simple cubic bismuth | r2SCAN | mean atomic volume 34.5 A^3/atom; vs lab value: Bi (R-3m): volume 35.38 Å³/atom (diffraction)